Calculated properties

## BiMg2O2(AsO4) [Cmcm]
r2SCAN+rVV10 results
average volume per atom: 12.9 A^3/atom

## BaS₃Ta(213̄0) surface [P6₃/mmc]
r2SCAN+rVV10 results
work function φ: 3.65 eV

## titanite-type AlCaO₅Ta
hybrid DFT (HSE06) results
average volume per atom: 12.7 A^3/atom
measured: AlCaO5Ta (P21/c): volume 12.47 Å³/atom (170 K, diffraction)

## CdWN2 [P63/mmc]
hybrid DFT (HSE06) results
calculated band gap: 0.00 eV